First-principles data

## L12 La3In (Pm-3m)
GGA-PBE results
cell volume per atom: 32.7 Å3/atom
experiment: volume 32.88 Å³/atom (diffraction)

## Hg3S2Se (P3m1)
mBJ results
remark: doubtful: the gap is so narrow that the bands may be inverted
directionally averaged hole effective mass (harmonic mean): 0.121 m_e

## MoReS2Se2, two-dimensional (2D) nanosheet, both in-plane lattice constants changed by +1.6%
GGA-PBEsol results
electronic DOS in a window of about ±0.2 eV centered on the Fermi energy: 0.593 states/eV per atom

## Ti2S3Se (P3m1)
MACE-MPA-0 (machine-learned potential) results
remark: doubtful: it includes the strain energy of another functional's geometry
ΔH_f: -1.09 eV/atom